{"formula": "TaLi8O6", "sg": "P-1", "xc": "r2SCAN", "shear modulus μ [GPa]": 65, "tensile modulus [GPa]": 162}
{"formula": "ZrYB4", "sg": "P6/mmm", "xc": "r2SCAN", "volume per atom [A^3/atom]": 11.1}
{"formula": "Pb2Pd3Sb (10-13)", "sg": "P63/mmc", "xc": "r2SCAN", "surface formation energy [J/m²]": 0.77}
{"formula": "W2Mo2P3Te2", "sg": "R3m", "xc": "r2SCAN+D4", "volume per atom [A^3/atom]": 17.8}
{"formula": "RuNdO3", "sg": "Pnma", "xc": "r2SCAN", "formation energy from the elements [eV per atom]": -2.36}
{"formula": "ZnNi3O4", "sg": "Pm-3m", "case": "temperature: 300, grain: 20", "xc": "r2SCAN+U", "four-phonon contribution to the total scattering rate of heat-carrying phonons at 300 K (BTE, r2SCAN+U) [%]": 7.9, "phonon mean free path at 50% cumulative lattice thermal conductivity at 300 K (BTE, r2SCAN+U) [nm]": 268.7}
{"formula": "CaGe2As2", "sg": "R-3m", "xc": "r2SCAN+rVV10", "shear modulus μ [GPa]": 45, "tensile modulus [GPa]": 107}
{"formula": "Ga2BeHf", "sg": "P4/mmm", "xc": "PBEsol", "formation energy from the elements [eV per atom]": -0.35}
{"formula": "RbSbTeSe", "sg": "P1", "xc": "r2SCAN+rVV10", "shear modulus μ [GPa]": 6, "tensile modulus [GPa]": 17}
{"formula": "Ti3Mo5Rh2", "sg": "P4/mmm", "xc": "r2SCAN", "shear modulus μ [GPa]": 83, "tensile modulus [GPa]": 221}
{"formula": "ThPo5", "sg": "Cmcm", "xc": "r2SCAN+D4", "volume per atom [A^3/atom]": 42.1}
{"formula": "WBaO3F2", "sg": "Pm", "xc": "r2SCAN", "remark": "without LO-TO splitting", "highest Γ-point phonon frequency [cm^-1]": 965}
{"formula": "Ta4C3P (10-10)", "sg": "P63/mmc", "xc": "r2SCAN+rVV10", "surface formation energy [J/m²]": 2.66}
{"formula": "MgZn2N2", "sg": "P-3m1", "xc": "r2SCAN", "volume per atom [A^3/atom]": 10.9}
{"formula": "Ca3V2O8 (calcium orthovanadate)", "sg": "C2/c", "xc": "HSE06", "calculated energy band gap [eV]": 5.20, "observed": "Ca3V2O8 (R3c): band gap = 3.55 eV (powder, UV-vis diffuse reflectance)"}
{"formula": "VOF3 (vanadium oxytrifluoride)", "sg": "R-3", "case": "temperature: 300", "xc": "Boltzmann equation in PET-MAD, on a structure that the potential relaxed and DFT didn't", "mean relative phonon linewidth at 300 K (BTE, machine-learning potential) [%]": 11.90}
{"formula": "Bi2FeGaO6", "sg": "R3", "xc": "r2SCAN+U", "volume per atom [A^3/atom]": 12.4}
{"formula": "InIr2Sb", "sg": "P-6m2", "xc": "r2SCAN", "density [g cm⁻³]": 13.28, "E_hull (compound itself excluded from the hull) [meV per atom]": 88, "E_coh [eV per atom]": 4.98, "DOS at E_F [per eV per atom]": 0.38}
{"formula": "Zr4N3", "sg": "P4/mmm", "xc": "anisotropic Eliashberg theory in r2SCAN", "T_c (anisotropic Eliashberg, r2SCAN) [K]": 17.5}
{"formula": "Al12Ta5Ti3Hf8", "sg": "P6mm", "xc": "r2SCAN", "formation energy from the elements [eV per atom]": -0.44}
{"formula": "AlZnON", "sg": "I212121", "xc": "r2SCANh", "ε_s": 8.9}
{"formula": "MgAg2GeTe4", "sg": "Pmn21", "xc": "r2SCAN", "density [g cm⁻³]": 5.35, "E_hull (compound itself excluded from the hull) [meV per atom]": 7, "E_coh [eV per atom]": 2.88}
{"formula": "Tl3Ca4Li", "sg": "R-3m", "xc": "r2SCAN, from the Fermi surface", "average plasma frequency [eV]": 3.28}
{"formula": "NaNi3O6", "sg": "C2/m", "xc": "r2SCAN+U", "incompressibility [GPa]": 73}